Calculated properties

Q: What does B3LYP give for tetragonal Mn2B (#140)?
A: The volume is 11.4 Å³/atom.
In experiments on it, the volume is 9.29 Å³/atom (diffraction).

Q: What does HSE06, corrected for spin-orbit coupling give for Tl6SeI4 (#128)?
A: The formation energy is -0.58 eV/atom.
When Tl6SeI4 (P4/mnc) is measured, the formation enthalpy is -609.7 kJ/mol (298 K, EMF).